DFT results

crystal	space group	case	functional	remark	result	measured
Cu3Au-type TiPt3	-	+2.4% biaxial strain in the (001) plane, other dimensions held	MEAM (force field)	-	E(ε) − E(0) 27.52 meV per atom; ⟨σ∥⟩ (tension positive) 11.22 GPa	-
BaAu5	P6/mmm	-	LDA	-	lowest zone-centre optic mode frequency (negative when imaginary) 51.60 cm⁻¹	-
RuV2NbO8	Cmmm	-	revPBE	doubtful: it includes the strain energy of another functional's geometry	E_f -2.00 eV atom⁻¹	-
LiIn3	Pm-3m	on the lattice of YIn3	WC	-	theoretical Eg 0.00 eV	-
Ga2Al3BN6	P3m1	-	PBE	-	unit-cell parameter a 3.080 angstrom; c-axis length 15.01 angstrom; crystallographic density Dx 4.244 g/cm^3; mean nearest-neighbour distance 1.833 angstrom	-
CaCuF4	I4/mcm	on the lattice of CaFeF4	PBE	-	maximum local spin moment 0.792 Bohr magnetons	-
K2Na2PBr	P4mm	-	PET-MAD-S 1.6 (machine-learned potential)	-	volume 30.8 Å^3/atom	-
SnGeSc2Sb2S8	C222	-	PBEsol	doubtful: the gap is so narrow that the bands may be inverted	orientationally averaged effective hole mass (harmonic average) 0.099 m₀	-
TiHfCN	R-3m	-	r²SCAN	-	mean density of states in a window of roughly ±0.2 eV centred on EF 0.312 states/eV per atom	-
marcasite RuP2	-	-3% biaxial strain in the (100) plane	PBEsol	-	E(ε) − E(0) 33.73 meV per atom; ⟨σ∥⟩ (tension positive) -12.99 GPa	-
Ba3P	P63/mcm	at 2 GPa	MACE-MPA-0 (machine-learned potential)	-	lowest zone-centre optic mode frequency (negative when imaginary) 25.19 cm⁻¹	-
3C-GaP	-	-	PET-OMAD-S+D3(BJ) (machine-learned potential)	-	volume 19.5 Å^3/atom	volume 20.24 Å³/atom (diffraction)
ordered AlP0.6As0.4	R3m	-	PBE	-	theoretical Eg 1.40 eV	-
Mo2Ti2CN3	R3m	-	r²SCAN	-	crystallographic density Dx 7.143 g/cm^3; mean nearest-neighbour distance 2.114 angstrom; unit-cell parameter a 3.019 angstrom; c-axis length 30.18 angstrom; mean bond length between the Mo site and its 6 nearest neighbours 2.194 angstrom	-
HfNbN2	P3m1	-	MACE-MPA-0 (machine-learned potential)	doubtful: it relaxed to a cell whose proportions differ from the given one's by over 8%	volume 13.7 Å^3/atom	-
Al2NP	R3m	-	PBEsol	-	lowest zone-centre optic mode frequency (negative when imaginary) 148.1 cm⁻¹	-